| formula | symmetry | system | experimental value | theory | remark | result |
|---|---|---|---|---|---|---|
| orthorhombic CaI2 | #61 | temperature: 300 | - | Boltzmann equation in PET-MAD, on a structure that the potential relaxed and DFT didn't | - | average lattice thermal conductivity at 300 K from the Boltzmann transport equation with a machine-learned potential 0.54 W m-1 K-1; largest principal value of the lattice thermal conductivity tensor at 300 K (machine learning interatomic potential, phonon BTE) 0.66 W m-1 K-1; κ_L along the lowest-κ direction at 300 K (MLIP, BTE) 0.47 W m-1 K-1; κ_ph anisotropy ratio (max/min, 300 K, MLFF + BTE) 1.41; average lattice thermal conductivity without isotope scattering at 300 K from the Boltzmann transport equation with a machine-learned interatomic potential 0.54 W m-1 K-1; average phonon linewidth as a percentage of frequency at 300 K from a BTE calculation with a machine learning potential (MLP) 4.1 % |
| hexagonal Ti2CSe | #194 | - | - | DFT (PBEsol) | - | line resistivity at 8 nm linewidth and 300 K (square cross-section) 47.1 μΩ·cm |
| monoclinic Si3P2 | #12 | - | - | DFT (r2SCAN) | - | average volume per atom 21.1 Å3/atom |
| monoclinic BiCd2As3Cl4 | #6 | - | - | hybrid DFT (HSE06) | - | calculated E_g^dir 1.30 eV |
| rhombohedral (H3O)Cl | #160 | - | - | the Bethe-Salpeter equation for an X-ray absorption spectrum (on r2SCAN's bands) | - | BSE absorption cross-section at the first O K-edge peak 6.909 Mb |
| rhombohedral RbNaSn2F6 | #148 | - | - | hybrid DFT (HSE06) | - | calculated VBM–CBM gap 4.02 eV |
| hexagonal ReZn | #187 | - | - | linear response in PBEsol | - | electron-phonon coupling constant 0.67 |
| Heusler YAg2In | - | - | - | DFT (r2SCAN) | - | ΔE_f -0.41 eV atom⁻¹ |
| trigonal CaInSnH | #156 | - | - | r2SCAN+rVV10 | - | average volume per atom 22.6 Å3/atom |
| tetragonal SrPd2As2 | #123 | - | - | DFT (r2SCAN) | - | magnetic moment 0.00 Bohr magnetons per atom |
| NaYTiO4 | P-421m | - | - | DFT (r2SCAN) | - | ΔE_f -3.26 eV atom⁻¹ |
| tetragonal NaF | #132 | - | NaF (Fm-3m): formation enthalpy = -136.6 kcal/mol (298 K) | r2SCAN+rVV10 | - | ΔE_f -2.94 eV atom⁻¹ |
| cubic LiMg2Ag | #225 | - | - | DFT (r2SCAN) | - | magnetic moment 0.00 Bohr magnetons per atom |
| rhombohedral Rb2LiGaF6 | #166 | - | volume = 14.17 Å³/atom (diffraction) | DFT (r2SCAN) | - | average volume per atom 14.0 Å3/atom |
| tetragonal CeThSb2N2 | #99 | - | - | DFT (r2SCAN) | - | D_calc 7.74 g/cm^3; signed distance to the hull of all other phases (positive above) -5 meV per atom; cohesive energy (E_coh) 5.47 eV atom⁻¹; total density of states (TDOS) at E_F 0.26 per eV per atom |
| monoclinic Ag3TeI | #7 | - | - | hybrid DFT (HSE06) | - | calculated VBM–CBM gap 1.50 eV |
| BPO4 | Pa-3 | - | BPO4 (tetragonal, I-4): density = 2.804 g/cm³ (X-ray density, grown by chemical transport) | DFT (r2SCAN) | - | D_calc 3.06 g/cm^3; signed distance to the hull of all other phases (positive above) 46 meV per atom; cohesive energy (E_coh) 5.92 eV atom⁻¹ |
| tetragonal MgPd2Be | #123 | - | - | DFT (PBEsol) | - | electrical resistivity at 300 K 4.8 μΩ·cm |
| monoclinic KCN2H | #8 | - | - | r2SCAN, of the electrons alone, at long wavelengths | - | index of refraction (n) 1.517; Δn 0.329 |
| monoclinic RbIBrCl | #8 | - | - | r2SCAN+rVV10 | without LO-TO splitting | highest Γ-point phonon frequency 217 1/cm |
| tetragonal Yb2InPb2 | #127 | - | - | DFT (r2SCAN) | - | average volume per atom 29.1 Å3/atom |
| RbCdScTe3 | R-3m | - | - | DFT (r2SCAN) | - | static dielectric constant ε_0 12.9 |
| Ca4Cd3Bi | P4/mmm | - | - | DFT (PBE) | - | average volume per atom 29.2 Å3/atom |
| tetragonal TaP | #109 | - | - | DFT (r2SCAN) | - | average volume per atom 15.7 Å3/atom |